Computed values

PBE+D3(BJ) predicts that tetragonal Pd3In2AlI2 (I-4m2) has a cell parameter a of 3.884 angstrom, a c of 23.96 angstrom, a D_calc of 7.625 g/cc and a ⟨dNN⟩ of 2.821 angstrom. In the lab, unstrained SiC (6H, P63mc) shows a hole mass of 1 m_e. GFN1-xTB (tight binding) predicts that 6H-SiC (P63mc) (+2% biaxial strain in the (10-10) plane) has a harmonic average of the effective mass of holes over crystal directions of 0.985 m_0. rev-vdW-DF2 predicts that trigonal SnSiNSb (P3m1) (at 6 GPa) has a density of electronic states g(E) within roughly 0.2 eV on either side of the Fermi level of 0.211 states/eV per atom and an average electron speed at the Fermi level of 5.455 10⁵ m/s. Measurements on Si3N4 (P63/m) find a volume of 10.39 Å³/atom (150 K, diffraction). CHGNet 0.3.0 (machine-learned potential) predicts that β-Si3N4 has an average volume per atom of 10.6 Å3/atom. PET-MAD-S 1.6 (machine-learned potential) gives cubic AuScHg2 (Fm-3m) a ΔEf of -0.35 eV/atom. PET-OMAD-S+D3(BJ) (machine-learned potential) gives cubic NaSrIn3P4 (P-43m) an average volume per atom of 26.3 Å3/atom. HSE06 gives SiPI (Ima2) a calculated bandgap of 0.70 eV. PBE predicts that Ag2Cu2Al (Immm) has a density of electronic states g(E) within roughly 0.2 eV on either side of the Fermi level of 0.283 states/eV per atom. PBE gives cubic HfS (Fm-3m) a calculated bandgap of 0.00 eV. r2SCAN predicts that orthorhombic YSc2In2N5 (Imm2) has a compression modulus of 190 GPa. Experiment gives unstrained CuInO2 (R-3m) a volume of 13.60 Å³/atom (diffraction). PBEsol+D3(BJ) predicts that delafossite CuInO2 (R-3m) (+1.6% biaxial strain in the (11-20) plane) has an average volume per atom of 13.5 Å3/atom. MACE-MPA-0 (machine-learned potential) gives double perovskite MgBa2TeO6 a compression modulus of 104 GPa.